DFT results

According to GGA-PBEsol, Gd₂AlGaO₆ (space group Cm) (remark: doubtful) has a harmonic mean of the directional hole effective masses of 0.925 m_0.
At the PBE+D3 level, Cd5PbSe6 (space group P-3m1) shows a V/N of 24 Å^3/atom.
According to TPSS, MgSn3O4 (space group P4mm) (at 8 GPa) (remark: doubtful: the gap is so narrow that the bands may be crossed or inverted) has a theoretical band gap Eg of 0.1 eV.
At the GGA-PBEsol level, vanadium aluminum carbide MAX phase (space group P6₃/mmc) shows a D(E) averaged from about 0.2 eV below to about 0.2 eV above EF of 0.547 states/eV per atom.
At the GGA-PBEsol level, La₃Mo₂N₃O₄ (space group I-4m2) shows a V/N of 13 Å^3/atom.
According to GGA-PBEsol, B2 MgDy has an a of 3.771 Å, a mass per unit volume of 5.785 g/cm^3 and a mean nearest-neighbour distance of 3.266 Å. Experimentally, it has a = 3.784 Å (CsCl type).
According to r²SCAN, IrMoO₅ (space group Amm2) ((001)-plane biaxial strain: -1.2%) has a theoretical band gap Eg of 0.0 eV.
According to PBE+D3(BJ), indium (space group R-3m) has a V/N of 26 Å^3/atom. Experimentally, In (I4/mmm) has a volume of 25.49 Å³/atom (diffraction).
At the PET-OMat-S (machine-learned potential) level, HfTaVC₂ (space group R3m) (remark: without LO-TO splitting) shows a highest-frequency Γ mode without LO–TO splitting of 669 cm-1.
At the TPSS level, NiAg (space group Pm-3m) (remark: doubtful: it includes the strain energy of another functional's geometry) shows a formation energy per atom of 0.3 eV atom⁻¹.
At the LDA level, InGaO₃ (space group P6₃/mmc) ((0001)-plane biaxial strain: +0.8%) shows a harmonic mean of the directional hole effective masses of 1.532 m_0, a strain energy Es of 1.425 meV per atom and a mean in-plane stress σ∥ (positive = tensile) of 2.502 GPa.
At the GGA-PBEsol level, AgAu₃ (space group Pm-3m) (fixed CuAu₃ cell) shows a lowest ω_opt(Γ) (< 0 if imaginary) of 108.4 cm-1.